Simulation summary

monoclinic Mg3La3Cu3As2P4 in Cm, no. 8 was studied in r2SCAN, where its directionally averaged hole effective mass (harmonic mean) equals 0.393 mₑ and its mixing energy relative to MgLaCuP2 and MgLaCuAs2 in the P3m1 structure equals 1.838 meV per atom.

Within MACE-MPA-0 (machine-learned potential), triclinic BaAg2SnS3Se in P1, no. 1 is found to have an E_form of -0.77 eV atom⁻¹.

Within r2SCAN, trigonal Co3CuAl2 (11-20) in P3m1, no. 156 (5.2 Å thick) (remark: doubtful) is found to have a surface energy σ of 1.79 J m⁻².

Within PBEsol, tetragonal Pb2SSe (110) in I41/amd, no. 141 (10.6 Å thick) is found to have a theoretical band gap Eg of 0.00 eV. When bulk PbS0.5Se0.5 (alloy, Fm-3m) is measured, the band gap is 0.33 eV (300 K).

NiRu2Cu2Al5 in Cm was studied in PBEsol, where its cell volume per atom equals 13.9 Å³/atom.

tetragonal Cs3TaO4 (100) in I-42m, no. 121 (12.2 Å thick) was studied in HSE12s, where its conduction band minimum below the vacuum level equals 1.31 eV.

Within r2SCAN, the Sb_Te defect (next to 3 Pb and 3 Sn) in rhombohedral Pb3SnTe4 in R-3m, no. 166 (1/16 substitution) (remark: doubtful: the cells may differ in a second way, such as a distortion that only some of them made, so their differences needn't come from the stated change) is found to have a lattice parameter a of 4.559 angstrom, a lattice parameter c of 45.38 angstrom and a relative change in volume per atom of -0.708 %.

The neutral v_Pd defect (12-fold site) in orthorhombic Pd4Sn in Fdd2, no. 43 (supercell size: 30 atoms) was studied in r2SCAN, where its near-Fermi-level density of states (DOS, window half-width ≈ 0.4 eV) equals 0.531 states/eV per atom.

The Mg_Ti defect (site 2 of 2) in D024 TiPt3 in P63/mmc, no. 194 (1/12 substitution) was studied in r2SCAN+SOC, where its near-Fermi-level density of states (DOS, window half-width ≈ 0.4 eV) equals 0.458 states/eV per atom.

The (100) surface of HfNi2Si2 in I4/mmm (3.7 Å film) was studied in r2SCAN, where its surface energy σ equals 2.23 J m⁻².

Within r2SCAN+rVV10, TaSe4 in P4/mcc (remark: doubtful: it includes the strain energy of another functional's geometry) is found to have an E_form of -0.56 eV atom⁻¹.

Within MACE-MPA-0 (machine-learned potential), the Nb_Ta defect in tetragonal TaVMo6 in P4/mmm, no. 123 (1/4 substitution) is found to have a substitutional energy of 0.13 eV.

Cd substituting for Sn in α-PbO2-type SnO2 in Pbcn (1 in 8) was studied in HLE17, where its total spin magnetic moment of the cell equals 2 μB and its largest atomic spin magnetic moment equals 0.297 μB.

Within rev-vdW-DF2, Cd substituting for In in AgInTe2 in I-42d (1 in 8) (remark: doubtful: it includes the strain energy of another functional's geometry) is found to have a substitutional energy of 0.26 eV.

The neutral O_i defect in rhombohedral CrS2 in R3m, no. 160 (in the sulfur-rich limit, using a cell of 48 atoms) was studied in HSE06+D3(BJ) (remark: doubtful: it includes the strain energy of another functional's geometry), where its formation enthalpy equals -0.62 eV.

Within r2SCAN, hexagonal TiCoGe (10-10) in P63mc, no. 186 (13.7 Å thick) is found to have a vacuum work function of 4.74 eV.